{"compound": "Pb5SnS4Se2", "space_group": "P1", "system": "neutral Pb vacancy (site 2 of 5), 36-atom cell, from the pure elements", "method": "DFT-PBEsol", "remark": "doubtful", "defect formation energy [eV]": 1.62}
{"compound": "PbSiCSn", "space_group": "Pmm2", "system": "sheet, 3 layers", "method": "rev-vdW-DF2", "D(E) averaged from about 0.2 eV below to about 0.2 eV above E_F [states/eV per atom]": 0.283}
{"compound": "TaMoS₂Se₂", "space_group": "P6̄m2", "system": "vanadium-for-Mo substitution, 1 in 4", "method": "rev-vdW-DF2", "remark": "doubtful", "D(E) averaged from about 0.4 eV below to about 0.4 eV above E_F [states/eV per atom]": 0.511}
{"compound": "Ni₃Te₂", "space_group": "P2₁/m", "system": "(0 1 0) face, 3.7 Å film", "method": "DFT-PBE", "calculated electronic band gap [eV]": 0.00}
{"compound": "Pb2LaNbS3O3", "space_group": "Pmm2", "method": "PBE0@PBE", "calculated electronic band gap [eV]": 3.28}
{"compound": "MgCdCl₄", "space_group": "C2/m", "system": "two-dimensional (2D) nanosheet, 1 layer", "method": "PBE+D3(BJ)", "VBM depth below vacuum [eV]": 7.90}
{"compound": "LiNbO3-type MgSiO₃", "system": "(112̄0) face, 9.8 Å film", "method": "DFT-PBE", "calculated lowest direct band-gap energy E_dir [eV]": 3.398, "experiment": "bulk MgSiO3 (enstatite, Pbca): band gap 8.8 eV (300 K, normal-incidence specular reflectance)"}
{"compound": "Hf₂TiN₃", "space_group": "Immm", "method": "DFT-PBEsol", "D(E) averaged from about 0.2 eV below to about 0.2 eV above E_F [states/eV per atom]": 0.369}
{"compound": "Pt2GeSi", "space_group": "Pmc21", "method": "DFT-PBE", "cell parameter a [Å]": 3.689, "b lattice parameter [Å]": 6.097, "unit cell dimension c [Å]": 5.745, "ρ [g/cm^3]": 12.62, "average nearest-neighbor distance ⟨d_NN⟩ [Å]": 2.451, "shortest interatomic distance [Å]": 2.406}
{"compound": "KAgO₂", "space_group": "P2₁/c", "system": "(0 1 0) face, 3.7 Å film", "method": "DFT-PBEsol", "electron affinity χ [eV]": 2.60}
{"compound": "Cs₂SnBrI₅", "space_group": "I4mm", "system": "neutral antisite I on the Sn sublattice, 36-atom cell, from the pure elements", "method": "AM05", "remark": "doubtful: it includes the strain energy of another functional's geometry", "defect formation energy [eV]": 3.23}
{"compound": "SrNi2Ge2", "space_group": "I4/mmm", "system": "(100) surface, 6.2 Å film", "method": "DFT-PBE", "WF [eV]": 3.58}
{"compound": "B1 YSb", "method": "DFT-PBEsol", "cell parameter a [Å]": 6.118, "ρ [g/cm^3]": 6.110, "average nearest-neighbor distance ⟨d_NN⟩ [Å]": 3.059, "shortest interatomic distance [Å]": 3.059, "experiment": "a = 6.165 Å (single crystal, 293 K, single-crystal X-ray diffraction), density 5.97 g/cm³ (cubic)"}
{"compound": "GeSiN₂O", "space_group": "P2₁", "method": "DFT-PBEsol", "heat of formation [eV atom⁻¹]": -1.14}
{"compound": "Te-I", "system": "(101̄1) face, 15.8 Å film", "method": "DFT-PBEsol", "remark": "doubtful: the cells may differ in a second way, such as a distortion that only some of them made, so their differences needn't come from the stated change", "WF [eV]": 4.61, "experiment": "Te (P3121): work function 4.7 eV (polycrystal, preferred literature value)"}
{"compound": "HfZr₂N₃", "space_group": "Immm", "system": "(0 0 1) face, 14.6 Å film", "method": "DFT-PBE", "surface energy σ [J/m²]": 2.50}
{"compound": "Mg2Zn3CdO6", "space_group": "Cm", "method": "DFT-PBEsol", "volume per atom [Å³/atom]": 12.5}
{"compound": "Na2Mg2SbAs", "space_group": "Pmma", "system": "(110) surface, 9.0 Å film", "method": "DFT (LDA)", "electron affinity χ [eV]": 3.46}
{"compound": "half-Heusler YAuSn", "space_group": "F4̄3m", "system": "(1 1 0) face, 7.0 Å film", "method": "DFT-r2SCAN", "WF [eV]": 4.13}
{"compound": "hieratite (K₂SiF₆)", "system": "(1 1 0) face, 8.6 Å film", "method": "r2SCAN+D4", "electron affinity χ [eV]": 0.88}
{"compound": "Ni₃Sb₄", "space_group": "C2/m", "method": "PET-OMat-S (machine-learned potential)", "K_0 [GPa]": 91}
{"compound": "MgZnO2", "space_group": "C2/m", "method": "DFT-PBEsol", "cell parameter a [Å]": 9.957, "b lattice parameter [Å]": 3.003, "unit cell dimension c [Å]": 5.187, "ρ [g/cm^3]": 5.292, "average nearest-neighbor distance ⟨d_NN⟩ [Å]": 2.109, "interaxial angle β in the conventional cell [°]": 100.0}
{"compound": "Mo₄GaS₈", "space_group": "F4̄3m", "method": "DFT (LDA)", "calculated electronic band gap [eV]": 0.00}
{"compound": "r-BN", "space_group": "R3m", "system": "two-dimensional (2D) nanosheet, 1 layer", "method": "DFT (LDA)", "energy of cleavage [J/m²]": 0.32}
{"compound": "InGaZnO₄", "space_group": "R3m", "system": "(112̄0) face, 8.4 Å film", "method": "DFT-PBE", "electron affinity χ [eV]": 4.76}
{"compound": "InAlP₂", "space_group": "P4̄m2", "method": "DFT-PBE", "cell parameter a [Å]": 4.043, "unit cell dimension c [Å]": 5.732}
{"compound": "AlB₂", "space_group": "P6/mmm", "system": "(112̄0) face, 9.0 Å film", "method": "DFT-PBE", "surface energy σ [J/m²]": 2.11}
{"compound": "TiMoC₂", "space_group": "R3̄m", "system": "N-for-C substitution, 1 in 14", "method": "DFT-PBEsol", "substitution energy E_sub [eV]": -1.42}
{"compound": "CsCl-type LiHg", "system": "Pb-for-Hg substitution, 1 in 16", "method": "DFT-r2SCAN", "cell parameter a [Å]": 3.313, "doped-site bond distance d_avg, averaged over the 8 nearest neighbours [Å]": 2.911, "change in average atomic volume [%]": 1.869}
{"compound": "Ba₂ZrSnO₆", "space_group": "Fm3̄m", "system": "neutral antisite Sn on the Zr sublattice, 40-atom cell", "method": "DFT-r2SCAN", "mean outward relaxation of the nearest neighbours around the defect [Å]": -0.019, "maximum change in position of a host atom [Å]": 0.019}
{"compound": "Ni₂STe", "space_group": "R3m", "system": "two-dimensional (2D) nanosheet, 2 layers", "method": "DFT (LDA)", "remark": "doubtful", "WF [eV]": 5.38}
{"compound": "SiTe₂", "space_group": "P3̄m1", "system": "two-dimensional (2D) nanosheet, 1 layer", "method": "DFT (LDA)", "WF [eV]": 5.04}